DFT-PBEsol gives monoclinic TaBiBa2O6 a heat of formation of -2.62 eV atom⁻¹.
DFT-r2SCAN gives Zn3Hg3SeTe5 (space group #156) a heat of formation of -0.36 eV atom⁻¹.
DFT-r2SCAN predicts that Zr2InC MAX phase (space group P63/mmc) (-3% uniaxial strain along [0001], other dimensions held) has a mean NN distance of 2.497 Å, a minimum first-shell coordination distance d_min of In of 3.107 Å and a distance from In to its farthest first-shell neighbor of 3.361 Å.
PBE+U predicts that VFe5O8 (space group C2/m) has a net spin moment of 0.36 μ_B/atom.
SevenNet-0 (machine-learned potential) predicts that MoC (space group #216) has an average volume per atom of 12.9 Å^3/atom.
DFT-PBE gives Ge2Sn (space group P-3m1) a density of states within about 0.2 eV of the Fermi energy of 0.099 states/eV per atom.
PBE+D3(BJ) gives antifluorite Na2Te (+1.6% uniaxial strain along [111]) an average volume per atom of 31.3 Å^3/atom. In the lab, unstrained Na2Te (Fm-3m) shows a volume of 32.60 Å³/atom (diffraction).
SCAN predicts that Ta3As5 (space group Pmmm) (at 4 GPa) has a density of states within about 0.2 eV of the Fermi energy of 0.521 states/eV per atom.
WC gives HfSi2O6 (space group #21) a computed direct gap E_g,dir of 5.334 eV.
GW (G0W0 from PBE) gives HgTe (space group P3221) a computed direct gap E_g,dir of 0.840 eV. In the lab, HgTe (zincblende, F-43m) shows a band gap of 0.0 eV (298 K, zero-gap, direct).
SevenNet-0 (machine-learned potential) predicts that Al6P4AsSb (space group #8) (remark: without LO-TO splitting) has a highest optical phonon frequency at Γ of 415 cm-1.
DFT-PBE predicts that WRuO4 (space group P-6m2) has a density of states within about 0.2 eV of the Fermi energy of 0.609 states/eV per atom, a spin polarization near the Fermi level of 30.81 % and a largest atomic spin magnetic moment of 0.595 μB.